Sc3ZnAl3Ge2 (space group P-62m) by LDA → volume 16.6 Å3/atom
Ti2AlC (space group R3m) by PET-OMat-S (machine-learned potential) → volume 14.0 Å3/atom
L11 PdPt by rev-vdW-DF2 → volume 15.2 Å3/atom
orthorhombic CdBe4SSe4 (space group Imm2, no. 44) by PBEsol → volume 18.2 Å3/atom
Nb3Rh (space group Pm-3n), +0.5% uniaxial strain along [110] by optPBE-vdW → volume 17.3 Å3/atom [observed: unstrained Nb3Rh (Pm-3n): volume 16.73 Å³/atom (diffraction)]
monoclinic Cu3SbTe4 (space group C2/m, no. 12) by PBEsol → volume 22.8 Å3/atom
TiVGe (space group P-62m) by mBEEF → volume 15.2 Å3/atom
orthorhombic NaBO2 (space group Cmc21, no. 36), +3% uniaxial strain along [010] by vdW-DF3-opt2 (remark: doubtful: it relaxed to a cell whose proportions differ from the given one's by over 8%) → volume 12.7 Å3/atom [observed: unstrained NaBO2 (R-3c): volume 11.08 Å³/atom (diffraction)]
T′-La2CuO4 (space group I4/mmm), -2.25% biaxial strain in the (100) plane by HSE06 → volume 13.9 Å3/atom [observed: unstrained La2CuO4 (Cmce): volume 13.63 Å³/atom (diffraction)]
hexagonal GaSrSi (space group P-6m2, no. 187) by PBEsol → volume 23.2 Å3/atom
cubic Cr7Ge (space group Pm-3, no. 200) by optB86b-vdW → volume 11.6 Å3/atom
rhombohedral Bi2S3 (space group R-3c, no. 167) by SCAN+rVV10 → volume 27.4 Å3/atom [observed: Bi2S3 (Pnma): volume 25.36 Å³/atom (diffraction)]
monoclinic Hf2GeS4Se2 (space group Cm, no. 8), -1.5% uniaxial strain along [010] by rVV10 → volume 23.7 Å3/atom
rhombohedral Mo2Ta2C3 (space group R3m, no. 160) by PBEsol → volume 11.5 Å3/atom
cubic Sr3AsBr3 (space group Pm-3m, no. 221) by MS0 → volume 35.4 Å3/atom
hexagonal BiTeF (space group P63mc, no. 186), +2% biaxial strain in the (0001) plane by PBEsol → volume 27.1 Å3/atom
Na2LiInBr4Cl2 (space group P1) by PBEsol → volume 27.9 Å3/atom
monoclinic In2TlCsI4 (space group P2/m, no. 10), +0.5% uniaxial strain along [010] by r2SCAN → volume 46.9 Å3/atom
Al4PAsSb2 (space group Amm2) by HSE06 → volume 25.3 Å3/atom
cubic CrS2 (space group Pa-3, no. 205) by HSE06 → volume 16.0 Å3/atom
hexagonal AlN (space group P63/mmc, no. 194) by LDA → volume 8.3 Å3/atom [observed: AlN (P63mc): volume 10.43 Å³/atom (diffraction)]
cubic Sn2Co (space group Fm-3m, no. 225) by r2SCAN → volume 19.3 Å3/atom [observed: Sn2Co (I4/mcm): volume 18.42 Å³/atom (diffraction)]
hexagonal CdNaP (space group P63/mmc, no. 194) by r2SCAN+rVV10+SOC → volume 21.9 Å3/atom
tetragonal Ba2TeS (space group P4/mmm, no. 123) by PBEsol → volume 37.2 Å3/atom
tetragonal W2V (space group I4/mmm, no. 139) by HISS → volume 14.7 Å3/atom
Ti3MoCo2 (space group P4/mmm) by optB88-vdW → volume 13.9 Å3/atom
tetragonal Hg4CdSe5 (space group I-4m2, no. 119) by r2SCAN → volume 29.4 Å3/atom
monoclinic AuBaO2 (space group C2/m, no. 12) by PBEsol+D3 → volume 17.5 Å3/atom
orthorhombic F (space group Fmmm, no. 69) by LDA → volume 11.5 Å3/atom
tetragonal Zn3AuCa (space group I4mm, no. 107) by r2SCAN+D3(BJ)-ATM → volume 19.0 Å3/atom
monoclinic Pb2TeSe4S2 (space group C2, no. 5) by rVV10 → volume 27.7 Å3/atom
β-Sn, +2.4% biaxial strain in the (100) plane by r2SCAN → volume 28.0 Å3/atom [observed: unstrained Sn (I41/amd): volume 27.06 Å³/atom (298 K, diffraction)]